Calculated properties

rhombohedral BiNbLi2O6 [R-3] by PET-MAD-S 1.6 (machine-learned potential) (remark: without LO-TO splitting) → top zone-centre optical mode 786 cm-1
rhombohedral Al3ScO6 [R3] by GW (G0W0 from PBEsol) → theoretical VBM–CBM gap 7.92 eV
tetragonal SnZrBa2O6 [P4/mmm], +1% uniaxial strain along [110] by revTPSS → theoretical smallest direct gap 3.789 eV [experiment: unstrained BaZr0.5Sn0.5O3 (alloy, Pm-3m): band gap = 4.2 eV (UV-vis diffuse reflectance at room temperature)]
SnO [Pmn21], -0.5% biaxial strain in the (010) plane by HSE06@PBE → theoretical VBM–CBM gap 2.00 eV [experiment: unstrained SnO (P4/nmm): band gap = 0.7 eV]